Computed values

## Na2Mg(CO3)2 (space group R-3)
diffusion Monte Carlo on cohesion (with LDA's fixed nodes, against r2SCAN) results
correction by diffusion Monte Carlo to the cohesive energy: -0.04 eV per atom

## Cu2Sb-type manganese aluminum germanide
r2SCAN+DMFT at 600 K with a fixed double counting results
magnetic ions' share of the states at the poorer edge of the gap by DMFT, taken as 0 if there is no gap or a wide band sets it: 0.00 %

## Cu3Ru4O12 (space group Im-3, #204), (110) surface plane
r2SCAN results
surface energy: 1.4 J/m2

## BaSr2O3 (space group P-3m1, #164)
HSE06 results
calculated least direct gap: 4.15 eV

## CaMo2O4 (space group Fd-3m, #227)
r2SCAN+U, by a search for non-collinear orders results
net moment with spins free to turn: 0.00 μB per formula unit

## Ca2InN (space group Cmcm, #63)
r2SCAN results
energy of formation: -0.8 eV/atom

## ZrTaN (space group P4/nmm, #129)
anisotropic Eliashberg theory in r2SCAN results
superconducting temperature by anisotropic Eliashberg theory in r2SCAN: 4.7 K

## Sc3RhAl3Si2 (space group P-62m)
r2SCAN results
net moment: 0.0 μB/atom

## B2 CaHg, (211) surface plane
r2SCAN results
work function: 3.0 eV

## Sm3GaO6 (space group Cmc2_1, #36), (221) surface plane
r2SCAN results
remark: may be polar
surface energy: 1.2 J/m2

## Mn2Si (space group P6_3/mmc, #194)
r2SCAN results
net moment: 2.0 μB/atom

## wurtzite copper(I) iodide
r2SCAN results
volume: 27 Å³/atom
measured: volume 28.51 Å³/atom (diffraction)